{"compound": "zincblende GaSb", "space_group": "F-43m", "experimental value": "shear modulus 35.4 GPa (zincblende, isotropic polycrystal average), Young's modulus 76 GPa (sphalerite), C11 88.39 GPa (single crystal, 298 K), C12 40.3 GPa (at 298 K, from ultrasonic wave velocities), C44 43.22 GPa (single crystal, 300 K), Poisson's ratio 0.248 (isotropic average of measured elastic constants)", "method": "PBEsol", "shear modulus (Hill average) [GPa]": 30.76, "Young's modulus (Hill average) [GPa]": 76.91, "elastic constant C11 [GPa]": 80.44, "elastic constant C12 [GPa]": 36.71, "elastic constant C44 [GPa]": 38.67, "Poisson's ratio (Hill average)": 0.250}